monoclinic NaGeTaO5 (C2/c), positive charge carriers (holes) | HSE06 + spin-orbit coupling (remark: The holes are so heavy that they may hop rather than move in bands, which the calculation assumes) | thermoelectric power (TEP) at 900 K with doping of 1e+18 per cubic centimetre: 856 uV/K | thermoelectric power (TEP) at 900 K with doping of 1e+19 per cubic centimetre: 657 uV/K | thermoelectric power (TEP) at 900 K with doping of 1e+20 per cubic centimetre: 459 uV/K | thermoelectric power (TEP) at 900 K with doping of 1e+21 per cubic centimetre: 261 uV/K
orthorhombic strontium actinium iron oxide Sr3AcFe2O8 (Amm2) | r2SCAN+U | mean vibrational frequency: 276 1/cm | θ_D (from mean phonon frequency): 529 K | maximum phonon gap: 0 1/cm | energy of zero-point lattice vibrations: 51.3 meV per atom | mass-specific isochoric heat capacity at 298 K: 0.404 J/g·K
orthorhombic CaVO3 (Pnma) | r2SCAN+U | mean linear thermal expansivity at 100 K: 3.5 ppm/°C | mean linear thermal expansivity at 200 K: 6.6 ppm/°C | mean linear thermal expansivity at 300 K: 8.0 ppm/°C | mean linear thermal expansivity at 400 K: 8.6 ppm/°C | mean linear thermal expansivity at 500 K: 9.0 ppm/°C | mean linear thermal expansivity at 700 K: 9.3 ppm/°C
tetragonal Cs3Ta(O2)4 (I-42m) | DFT-r2SCAN | elastic stiffness constant C11: 65.3 GPa | elastic stiffness constant C12: 22.8 GPa | elastic stiffness constant C13: 15.9 GPa | elastic stiffness constant C33: 43.7 GPa | elastic stiffness constant C44: 8.7 GPa | elastic stiffness constant C66: 8.8 GPa
rhombohedral CdAlSbSe (R3m), positive charge carriers (holes) | r2SCAN + spin-orbit coupling (remark: The undoped crystal's own electrons and holes change the coefficient by 10 μV/K or more up to 10¹⁸ per cm³ at 900 K, and the second set's often at heavier doping and lower temperature too. Those values hang on the gap, and on giving electrons and holes the same relaxation time. r2SCAN usually makes a gap too narrow. HSE06 gives these bands a gap of 1.06 eV) | (S²σ/τ)_max at T = 900 K subject to abs(S) ≥ 100 μV/K: 21 ×10¹⁰ W/(m K² s)
rhombohedral ordered Mg0.8Hg0.2S (R3m) | DFT-r2SCAN | largest electro-optic tensor element r_ij: 5.72 pm/V | largest product of the cubed refractive index and the Pockels coefficient: 55.3 pm/V | max. EO figure of merit n³r/ε_r (ε_r parallel to the field): 6.45 pm/V
L12 ScAl3 | DFT-r2SCAN | α_V/3 at 300 K: 12.3 ppm/°C | mean coefficient of linear thermal expansion from 300 to 1000 K: 13.5 ppm/°C | α_L (full QHA, 300 K): 12.9 ppm/°C | electronic contribution to the thermal expansion coefficient: 0.1 ppm/°C | mode-averaged Grüneisen parameter ⟨γ⟩ at T = 300 K: 1.56 | isochoric temperature derivative of pressure at 300 K: 3.4 MPa/K [expt.: linear thermal expansion coefficient 16 10⁻⁶/K (polycrystal, 298 to 1173 K, push-rod dilatometry)]
alpha-P3N5 (C2/c) | DFT-r2SCAN | volume: 12.3 Å3/atom [expt.: P3N5 (Imm2): volume 9.25 Å³/atom (diffraction)]
orthorhombic Ba2OI2 (Ibam), at 300 kelvin | r2SCAN+rVV10 | phonon frequency at which cumulative κ_lat reaches 50% of the total: 33 1/cm | phonon frequency at which cumulative κ_lat reaches 90% of the total: 124 1/cm
MoTe2 (P21/m) | r2SCAN+rVV10 | mean vibrational frequency: 149 1/cm | θ_D (from mean phonon frequency): 287 K | maximum phonon gap: 10 1/cm | energy of zero-point lattice vibrations: 27.8 meV per atom | mass-specific isochoric heat capacity at 298 K: 0.203 J/g·K
monoclinic bismuth zinc titanium oxide Bi2ZnTiO6 (Cm), positive charge carriers (holes) | HSE06 + spin-orbit coupling | maximum power factor divided by relaxation time at 300 K: 6.1 ×10¹⁰ W/(m K² s) | maximum power factor divided by relaxation time at 600 K: 12 ×10¹⁰ W/(m K² s) | maximum power factor divided by relaxation time at 900 K: 17 ×10¹⁰ W/(m K² s)
monoclinic Cs2AlP3O10 (P21/c), at 300 kelvin | DFT-r2SCAN | size of cubic forces relative to harmonic forces in per cent for classical thermal motion: 13 | percent of heat-carrying phonon scattering due to four-phonon processes: 19 | percentage contribution of tunneling to thermal conductivity: 42